DFT results

indium aluminum gallium phosphide In3Al2GaP6 in C2/m, monoclinic; DFT-PBEsol; lattice constant a: 6.494 Å; lattice constant b: 11.18 Å; lattice constant c: 6.388 Å; density: 4.970 g/cm³; mean distance to the nearest neighbour: 2.577 Å; β of the conventional cell: 109.6 °
MgCN2 (magnesium cyanamide) in R-3m, rhombohedral; DFT-HSE06; lattice constant a: 3.275 Å; lattice constant c: 14.09 Å; density: 2.448 g/cm³; mean distance to the nearest neighbour: 1.465 Å; vs experiment: a = 3.273, c = 14.128 Å (powder X-ray diffraction)
intermetallic Ga2Al in C2/m, monoclinic; DFT-PBEsol; lattice constant a: 5.009 Å; lattice constant b: 2.875 Å; density: 5.393 g/cm³; β of the conventional cell: 103.6 °
barium platinum selenide Ba2PtSe in P4/mmm, tetragonal; DFT-r2SCAN; lattice constant a: 4.617 Å; lattice constant c: 6.521 Å; density: 6.556 g/cm³; mean distance to the nearest neighbour: 3.260 Å
F6HSnTl in P1, triclinic; DFT-PBEsol; lattice constant a: 4.849 Å; density: 4.791 g/cm³; mean distance to the nearest neighbour: 1.757 Å
Mg5S3Se3Zn in R3, rhombohedral; DFT-r2SCAN; lattice constant a: 7.070 Å; lattice constant c: 19.84 Å; density: 3.016 g/cm³; mean distance to the nearest neighbour: 2.453 Å; mean distance from S to its 4 nearest neighbours: 2.460 Å
intermetallic MnAu5 in P-62m, hexagonal, 6 GPa; DFT-r2SCAN; lattice constant a: 4.939 Å; lattice constant c: 4.713 Å; density: 17.34 g/cm³; mean distance to the nearest neighbour: 2.824 Å; shortest distance from Mn to its first shell of neighbours: 2.851 Å; longest distance from Mn to its first shell of neighbours: 2.857 Å
calcium yttrium oxide CaY2O4 in Fd-3m, cubic; DFT-r2SCAN; lattice constant a: 9.600 Å; density: 4.232 g/cm³; mean distance to the nearest neighbour: 2.284 Å
BaSnF6 in R-3m; DFT-r2SCAN; lattice constant a: 7.518 Å; lattice constant c: 7.418 Å; density: 5.077 g/cm³; mean distance to the nearest neighbour: 2.074 Å; shortest distance from Sn to its first shell of neighbours: 1.972 Å; longest distance from Sn to its first shell of neighbours: 1.972 Å
copper tin chloride Cu2SnCl6 in R3, rhombohedral; r2SCAN+D3(BJ); lattice constant a: 6.354 Å; lattice constant c: 17.66 Å; density: 3.700 g/cm³; mean distance to the nearest neighbour: 2.249 Å; shortest distance from Cl to its first shell of neighbours: 2.217 Å; longest distance from Cl to its first shell of neighbours: 2.224 Å
Ag2GeHgTe4 in I-42m, tetragonal; DFT-r2SCAN; lattice constant a: 6.376 Å; lattice constant c: 12.71 Å; density: 6.424 g/cm³; mean distance to the nearest neighbour: 2.695 Å; shortest distance from Ag to its first shell of neighbours: 2.765 Å; longest distance from Ag to its first shell of neighbours: 2.765 Å
Mg2NF in I41/amd, at 5 GPa; DFT-r2SCAN; lattice constant a: 4.127 Å; lattice constant c: 9.782 Å; density: 3.255 g/cm³; mean distance to the nearest neighbour: 2.092 Å; shortest distance from N to its first shell of neighbours: 2.092 Å; longest distance from N to its first shell of neighbours: 2.100 Å; vs experiment: Mg2NF (I41/amd) at ambient pressure: a = 4.186, c = 10.042 Å (diffraction); Mg2NF (tetragonal, I41/amd) at ambient pressure: density = 3.07 g/cm³ (X-ray density, powder X-ray diffraction)